PBEsol predicts that TaNb₃As₂P₂ [Cm] ((001)-plane biaxial strain: +0.5%) has a calculated band gap of 0.00 eV. LDA gives Hf₂ZrC₃ [Cmcm] ((001)-plane biaxial strain: -2.4%) a DOS near EF (about ±0.4 eV) of 0.143 states/eV per atom. PBEsol gives WTiO₄ [P2/c] a volume of 10.5 A^3/atom. r2SCAN predicts that Ti₃Pt₃GeSi₂ [P6̄2m] ((0001)-plane biaxial strain: +1%) has a strain perpendicular to the (0001) plane of -1.037 %. PET-OMat-S (machine-learned potential) gives PtCu₂Al [R3̄m] a compression modulus of 154 GPa. PBEsol gives Ga7AlSb8 [P-4m2] (remark: without LO-TO splitting) a highest Γ-point phonon frequency of 330 cm^-1. PBE gives SnSi₃O₈ [C2/m] ((100)-plane biaxial strain: -0.5%) a calculated band gap of 3.15 eV. RPBE+D4 gives Mg₂ZnO₃ [P3̄m1] a calculated smallest valence-to-conduction band gap at the same k-point of 3.208 eV. PBEsol gives Hf5Zr2C7 [C2/m] (-3% biaxial strain in the (100) plane) a volume of 11.8 A^3/atom. PBE predicts that Hf₃Ti₂N₅ [R3̄m] ((0001)-plane biaxial strain: -2.25%) has a DOS near EF (about ±0.2 eV) of 0.325 states/eV per atom. PBEsol gives TiHfCN [P4/mmm] ((001)-plane biaxial strain: +1%) a strain perpendicular to the (001) plane of -0.393 %. PBE gives a two-dimensional (2D) nanosheet of PbO (lead(II) oxide) (uniaxial strain of +0.5% parallel to the shortest primitive vector) an E_strain of -0.007 meV atom⁻¹ and a uniaxial stress as force per unit width (positive for tension) of -0.001 N/m. GW (G0W0@PBE) predicts that 1T-HfS2 [P-3m1] (-3.6% biaxial strain in the (0001) plane) has a calculated smallest valence-to-conduction band gap at the same k-point of 2.372 eV. PBE predicts that InVO4 [Cmmm] has a volume of 11.6 A^3/atom. When InVO4 (Cmcm) is measured, the volume is 13.53 Å³/atom (diffraction). WC predicts that SnGeO₄ [Cmmm] (+2% uniaxial deformation along [001]) has a calculated smallest valence-to-conduction band gap at the same k-point of 0.426 eV. r2SCAN+rVV10 predicts that WRu₂Al [Fm3̄m] has a DOS near EF (about ±0.2 eV) of 1.005 states/eV per atom, an average band velocity magnitude at EF of 2.512 10⁵ m/s, a VRH shear modulus G of 41.84 GPa, a Hill Young's modulus EH of 119.6 GPa, a C11 of 284.7 GPa and a C12 of 281.6 GPa. PET-OMat-S (machine-learned potential) gives Sn₂Cu [Fm3̄m] a vL (polycrystal) of 3.465 km s⁻¹, a transverse acoustic velocity vT in polycrystalline form of 1.497 km s⁻¹ and a Debye temperature from elastic constants of 177.4 K. PBE predicts that Ni₃Pd [Cmmm] (under 8 GPa) has a volume of 11.9 A^3/atom. PBEsol gives Ca₃AsCl₃ [Pm3̄m] a hole effective mass (harmonic mean over directions) of 0.378 m0. PBE+D3(BJ) gives In₃GaSe₃S [P3m1] ((0001) in-plane biaxial strain of +1.6%, no out-of-plane cell relaxation) a ⟨dNN⟩ of 2.603 angstrom, a shortest S nearest-neighbour distance of 2.562 angstrom and a first-shell S bond distance (max.) of 2.562 angstrom. MACE-MPA-0 (machine-learned potential) predicts that CoZnTe₂ [R3m] has a volume of 26.6 A^3/atom. PBE predicts that LaCuOS [P4/nmm] (+1.5% biaxial strain in the (110) plane, other dimensions held) has a CBM effective mass of 0.34 m0. AM05 gives Si₃Fe [Fm3̄m] a heat of formation of 0.08 eV per atom. PBE0@PBE predicts that spinel CdIn2O4 [Fd-3m] has a calculated smallest valence-to-conduction band gap at the same k-point of 3.063 eV. LDA gives ZrSe₂ (zirconium diselenide) [P3̄m1] a lowest ω_opt(Γ) (< 0 if imaginary) of 107.8 cm^-1. PBEsol predicts that Sr3HfTiO7 [I4mm] (-1% biaxial strain in the (110) plane) has a hole effective mass (harmonic mean over directions) of 1.393 m0, an E_strain of 2.675 meV atom⁻¹ and a ⟨σ∥⟩ (tension positive) of -2.963 GPa. PBE0@PBE predicts that MgCdTe₂ [P4̄m2] (-2.4% uniaxial deformation along [001]) has a calculated band gap of 2.90 eV. LAK gives ZrAgSi₂ [P4/nmm] a DOS near EF (about ±0.2 eV) of 0.378 states/eV per atom. LDA predicts that Tl₃AsSe₂S [Cm] (under uniaxial strain of +1.6% in the [001] direction, other dimensions fixed) (remark: doubtful: the gap is so narrow that the bands may be inverted) has a hole effective mass (harmonic mean over directions) of 0.261 m0. PET-OMat-S (machine-learned potential) predicts that KRu₄O₈ [I4/m] (+1% uniaxial deformation along [001]) has a volume of 12.2 A^3/atom. Experiment gives unstrained KRu4O8 (I4/m) a volume of 11.72 Å³/atom (diffraction). PBEsol predicts that a two-dimensional (2D) nanosheet of Hf₂ZrS₆ has a calculated smallest valence-to-conduction band gap at the same k-point of 1.154 eV. PBEsol predicts that Li₂Co₃BiO₈ [R3̄m] has a calculated smallest valence-to-conduction band gap at the same k-point of 0.752 eV.